DFT results

We ran HSE on orthorhombic lanthanum scandate (biaxial ε∥ = +0.8%, (001) plane) and found that its theoretical minimum vertical band gap is 5.902 eV, its strain energy per atom is 1.438 meV/atom and its mean biaxial stress (tension positive) is 2.154 GPa. Experimentally, unstrained LaScO3 (Pnma) has a band gap of 6.0 eV (onset of optical conductivity).
When rhombohedral PdPt2As2 (R-3m) (in the PdPt2Sb2 lattice) is calculated with PBEsol+DMFT, the largest local d moment surviving at long times in the paramagnet is 0.024 μ_B, the largest instantaneous d-electron local moment is 0.763 μ_B and the mass enhancement factor is 1.018.
We ran r2SCAN+rVV10 on monoclinic TlPbFCl2 (P2_1/m) and found that its lowest optical-branch frequency at the BZ center (negative for an imaginary mode) is 23.04 cm^-1.
When Fr2NaGaCl6 (Fm-3m) is calculated with GGA-PBEsol, the CBM effective mass is 0.43 mₑ.
We ran HSE on rhombohedral NaRhTe2 (R-3m) and found that its theoretical energy gap is 0.7 eV.
When YCuSnSe2S (Cc) (+2.4% biaxial strain in the (100) plane, other dimensions held) is calculated with r2SCAN+rVV10, the strain energy per atom is 8.594 meV/atom and the mean biaxial stress (tension positive) is 2.310 GPa.
When Pt3TeS3Se2 (Cm) is calculated with rVV10, the N(E) within ~0.2 eV of EF is 0.207 states/eV per atom, the G_Hill is 33.32 GPa, the Hill-averaged Young's modulus is 83.20 GPa and the VRH Poisson's ratio is 0.248.
We ran GGA-PBEsol on Cd5HgS2Te4 (P3m1) and found that its theoretical energy gap is 0.0 eV.
We ran GGA-PBEsol on rhombohedral Ba2CuAg (R3m) and found that its room-temperature resistivity is 26 μΩ cm.
We ran r²SCAN on trigonal Cd8Se5Te3 (P3m1) (remark: without LO-TO splitting) and found that its highest Γ-point phonon frequency is 195 cm^-1.
When orthorhombic AuC2N3 (Cmcm) is calculated with rev-vdW-DF2, the formation energy from the elements is 0.4 eV per atom.
We ran HSE06+BSE on cadmium gallate spinel and found that its refractive index at λ = 589 nm from the Bethe–Salpeter equation is 2.076.
When monoclinic LaAuSe2 (C2/m) (biaxial ε∥ = -3%, (001) plane) is calculated with HSE, the theoretical energy gap is 1.6 eV.
When orthorhombic Sr6SiGeO2 (Imm2) (at 0.5 gigapascals) is calculated with DFT-LDA (remark: doubtful: the gap is so narrow that the bands may be crossed or inverted), the theoretical energy gap is 0.0 eV.
When tetragonal AgCu2AsTe4 (I-42m) (biaxial ε∥ = -1.6%, (001) plane) is calculated with GGA-PBEsol, the volume per atom is 27 Å³/atom.
When elpasolite cesium silver bismuth bromide (at 4 gigapascals) is calculated with GGA-PBEsol, the hole effective mass mh* harmonically averaged over directions is 0.282 mₑ, the G_Hill is 14.54 GPa, the Hill-averaged Young's modulus is 39.54 GPa, the elastic constant C11 is 86.87 GPa and the elastic constant C12 is 26.99 GPa. Experimentally, Cs2AgBiBr6 (Fm-3m) at ambient pressure has a Young's modulus of 22.6 GPa, a C11 of 44.52 GPa (single crystal, inelastic X-ray scattering) and a C12 of 17.63 GPa (single crystal, inelastic X-ray scattering).
We ran r2SCAN+SOC on Nb3ZnPt4 (I4/mmm) and found that its N(E) within ~0.4 eV of EF is 0.641 states/eV per atom and its ΔE_mix vs. P4/mmm NbPt and P4/mmm ZnPt is 125.7 meV/atom.
We ran HSE on β-magnesium silver antimonide and found that its formation energy from the elements is -0.3 eV per atom.
When orthorhombic TaNbMo8 (Cmmm) is calculated with r²SCAN, the lowest optical-branch frequency at the BZ center (negative for an imaginary mode) is 113.0 cm^-1.
When hexagonal TeAsBr (P6_3mc) (in the TeAsCl lattice) is calculated with r2SCAN+D3(BJ), the theoretical minimum vertical band gap is 0.970 eV.
We ran HISS on cubic Ru2CuAl (Fm-3m) (remark: without LO-TO splitting) and found that its highest Γ-point phonon frequency is 335 cm^-1.
When tetragonal Sn3GeO8 (P-4m2) is calculated with HSE, the theoretical energy gap is 2.8 eV.
When orthorhombic GaAl2BAs4 (Pmm2) is calculated with GGA-PBEsol, the polycrystalline longitudinal elastic wave velocity vl is 5.736 km/s, the transverse sound velocity vt of the polycrystalline aggregate is 3.327 km/s and the ΘD (elastic) is 403.3 K.
When Ba2HfPdO6 (Fm-3m) is calculated with r²SCAN, the lowest optical-branch frequency at the BZ center (negative for an imaginary mode) is 122.8 cm^-1, the mean κ_lat (T = 300 K) is 8.279 W/m·K and the direction-averaged lattice contribution to the thermal conductivity at 300 K with every element isotopically pure is 8.341 W/m·K.
We ran GGA-PBEsol on Ti2Ge3C5 (P3m1) and found that its static k value is 18.
When orthorhombic V6Cu3Ag (Amm2) is calculated with r²SCAN, the volume per atom is 13 Å³/atom.
When Tl2SeI4 (I4/mmm) is calculated with optB88-vdW, the formation energy from the elements is -0.7 eV per atom.
When SrInN (P4/nmm) is calculated with HSE (remark: without LO-TO splitting), the highest Γ-point phonon frequency is 630 cm^-1.
We ran HISS+SOC on orthorhombic AlTaPt2 (Pmm2) (in the MgTaPt2 lattice) and found that its N(E) within ~0.2 eV of EF is 0.290 states/eV per atom and its average vF is 6.797 10⁵ m/s.
We ran HSE on trigonal Cd2MgSSe2 (P3m1) and found that its volume per atom is 27 Å³/atom.
When NiAs-type niobium monosulfide (P6_3/mmc) is calculated with optB88-vdW (remark: without LO-TO splitting), the highest Γ-point phonon frequency is 373 cm^-1.
We ran HSE on orthorhombic TiGaSi (Cmcm) and found that its N(E) within ~0.2 eV of EF is 0.341 states/eV per atom, its G_Hill is 96.48 GPa, its Hill-averaged Young's modulus is 232.3 GPa, its VRH Poisson's ratio is 0.204, its polycrystalline longitudinal elastic wave velocity vl is 6.910 km/s and its transverse sound velocity vt of the polycrystalline aggregate is 4.215 km/s.